First-principles data

Formula  Symmetry  Case  lab value  Functional  Remark  Result
Ba2OsH6 (barium osmium hydride)  Fm-3m, No. 225  (111) facet, film thickness 4.6 Å  -  r²SCAN  -  surface energy 0.44 J/m2
Ir3Rh5  Pmm2  neutral Rh vacancy (site 2 of 4), 32-atom cell  -  HSE06  -  density of states within about 0.4 eV of the Fermi energy 0.850 states/eV per atom
intermetallic NbW2Mo4(110) surface  I4mm, No. 107  film thickness 11.1 Å  -  r²SCAN  -  mean distance to the closest neighbouring atom 2.667 Å; distance between the top and bottom atomic planes of the slab 9.091 Å; shortest interatomic distance 2.618 Å
SnGa4S7 (tin gallium sulfide)  Pc, No. 7  -  a = 7.269, b = 6.361, c = 12.408 Å (293 K, X-ray diffraction, on the paper's own axes)  r²SCAN  -  lattice parameter a 7.306 Å; cell parameter along the b axis 6.412 Å; lattice parameter c 12.50 Å; β angle of the conventional unit cell 106.4 deg
Sb2Te3  Fdd2, No. 43  -  Sb2Te3 (R-3m): hole mass 0.34 m_e (300 K)  MS-B86bl  doubtful: it relaxed to a cell whose proportions differ from the given one's by over 8%  hole effective mass m_h* harmonically averaged over directions 0.148 m_e
gamma-MnO2  C2/m  (001) surface, 15.0 Å film  -  HISS  not the ground state  valence band maximum below the vacuum level 9.29 eV
LiScPdSn  F-43m  neutral Sc-on-Li antisite, 32-atom cell, from the pure elements  -  MACE-MPA-0 (machine-learned potential)  -  formation energy E_f 0.71 eV
AlTiSiN  P63mc  (11-20) surface, 4.2 Å film  -  r²SCAN  doubtful: the cells may differ in a second way, such as a distortion that only some of them made, so their differences needn't come from the stated change  mean distance to the closest neighbouring atom 2.057 Å; shortest interatomic distance 1.766 Å
VSn2Pt2Se10 (vanadium tin platinum selenide)  P-3m1, No. 164  -  -  LDA  -  density of states within about 0.4 eV of the Fermi energy 0.373 states/eV per atom; spin polarisation near the Fermi level 46.50 %; maximum local spin moment 1.398 Bohr magnetons
Zn2SeTe  I-42d  -  ZnSe0.5Te0.5 (alloy, F-43m): band gap 2.3 eV  WC  -  calculated energy gap 1.12 eV
Zr  Fm-3m  Ti substituting for Zr, 1 in 27  -  r²SCAN  -  substitution energy 0.26 eV
intermetallic MoRu2Ni  P4/mmm, No. 123  substitutional gold on the ruthenium site, sublattice concentration 1/16  -  PBEsol  -  substitution energy 0.65 eV
intermetallic La6PtZn5  C2/m, No. 12  neutral platinum-on-zinc antisite defect (next to 8 La), 36-atom simulation cell  -  SOGGA11  -  density of states within about 0.4 eV of the Fermi energy 0.819 states/eV per atom
SrMn2Ge2  I4/mmm  In substituting for Ge, 1 in 10  -  AM05  -  density of states within about 0.4 eV of the Fermi energy 0.808 states/eV per atom; spin polarisation near the Fermi level -21.19 %; net spin magnetization integrated over the cell 32.92 Bohr magnetons; maximum local spin moment 3.359 Bohr magnetons
intermetallic Ni4Zn  I4/m, No. 87  -  -  HSE06  -  net magnetization 0.53 Bohr magnetons per atom
CsH3Li2O3  P2_1/m, No. 11  substitutional sulfur on the oxygen site (site 2 of 3), sublattice concentration 1/12  -  LDA  doubtful: it includes the strain energy of another functional's geometry  substitution energy 2.54 eV
intermetallic MgAg2Zn(110) surface  Fm-3m, No. 225  film thickness 9.0 Å  -  HSE06  -  calculated energy gap 0.00 eV
14H-I2Pb  -  2D form, 1L nanosheet  -  r²SCAN+rVV10  -  formation energy per atom -0.94 eV/atom
LaN2 (lanthanum nitride)  I4/mmm, No. 139  neutral interstitial lanthanum, in the lanthanum-rich limit, using a cell of 24 atoms  -  PET-OMat-S (machine-learned potential)  -  formation energy E_f 5.14 eV
Y2Co4GaGe3  P-4m2  Si substituting for Ga, 1 in 4  -  r²SCAN  -  substitution energy -0.68 eV
Ru5Pt2  Immm  -  -  PET-MAD-S 1.6 (machine-learned potential)  -  volume 14.0 Å³ per atom
intermetallic Mg3Zr  P4/mmm, No. 123  neutral magnesium-on-zirconium antisite defect, 32-atom simulation cell  -  r²SCAN-L  -  density of states within about 0.4 eV of the Fermi energy 0.614 states/eV per atom
BaSrCaFeO6  F-43m  neutral O vacancy, 30-atom cell  -  PBEsol+DMFT  -  largest persistent d-electron local moment in the paramagnet 2.844 Bohr magnetons; largest unscreened (instantaneous) d-shell local moment 3.116 Bohr magnetons
rhombohedral perovskite GaLaO3  -  -  GaLaO3 (Pnma): band gap 4.4 eV  HSE06  -  calculated maximum bandgap in the neighbourhood of the Fermi energy 5.497 eV; calculated energy gap between occupied and unoccupied states 5.497 eV
BaMg2Sb2 (barium magnesium antimonide)  C2/c, No. 15  -  -  HISS  -  calculated maximum bandgap in the neighbourhood of the Fermi energy 1.853 eV; calculated energy gap between occupied and unoccupied states 1.853 eV
CrW5Os2S8 (chromium tungsten osmium sulfide)  P1, No. 1  -  -  HSE06  -  volume 15.7 Å³ per atom
hexagonal O3TiZn(10-11) surface  -  film thickness 16.7 Å  bulk O3TiZn (R-3): band gap 3.06 eV  HISS  -  calculated direct band gap 5.460 eV
CsAlH2 (cesium aluminum hydride)  Cmcm, No. 63  -  -  HSE06  -  effective mass of electrons 0.33 m_e
CGe2La2Ru2  C2/m, No. 12  substitutional yttrium on the lanthanum site, sublattice concentration 1/8  -  optPBE-vdW  doubtful: it includes the strain energy of another functional's geometry  substitution energy 0.09 eV
Sc2AuGa3  P3m1  neutral Au vacancy, 36-atom cell, from the pure elements  -  HSE06  doubtful: it includes the strain energy of another functional's geometry  formation energy E_f 2.63 eV
Al3As4Ga3Sb2  Pmm2, No. 25  neutral interstitial aluminum, 24-atom simulation cell  -  r²SCAN  -  calculated energy gap between occupied and unoccupied states 0.000 eV
BSe3Y4  Cmmm, No. 65  -  -  PET-OMat-S (machine-learned potential)  -  bulk modulus B 74 GPa